| compound | symmetry | system | experiment | method | average volume per atom [Å³/atom] |
|---|---|---|---|---|---|
| CdHgSe2 | P3m1 | - | - | GGA-PBEsol | 28.6 |
| Ca2HgSb | Fm-3m | (111)-plane biaxial strain: +3% | - | LDA | 26.4 |
| Sr6Ru2ZnO12 | C2/m | at 3 GPa | - | PET-OMat-S+D3(BJ) (machine-learned potential) | 13.6 |
| WMoSi4 | P4/mmm | - | - | GGA-PBEsol | 13.4 |
| Zr3GeO8 | Immm | uniaxial strain ε = -1% along [010] | unstrained Zr3GeO8 (I-42m): volume = 10.91 Å³/atom (diffraction) | PET-MAD-S 1.6 (machine-learned potential) | 11.8 |
| Al3GaSb2As2 | Fmm2 | - | - | GGA-PBE | 26.8 |
| HfNb2TiO8 | Pmm2 | - | - | SevenNet-l3i5 (machine-learned potential) | 11.0 |
| rhombohedral BiFeO3 | R3c | (0001)-plane biaxial strain: +0.75% | unstrained BiFeO3 (R3c): volume = 12.40 Å³/atom (10 K, diffraction) | GGA-PBEsol | 12.2 |
| Ru4GeSi3 | R3 | - | - | r²SCAN | 13.4 |
| LaCuCoGe2 | I-4m2 | - | - | GGA-PBEsol | 17.2 |
| Ga5AlP4As2 | Cm | (100)-plane biaxial strain: -4.5% | - | PET-OMat-S+D3(BJ) (machine-learned potential) | 20.0 |
| Mn3Co6Ga2Ge | P-3m1 | - | - | GGA-PBE | 11.7 |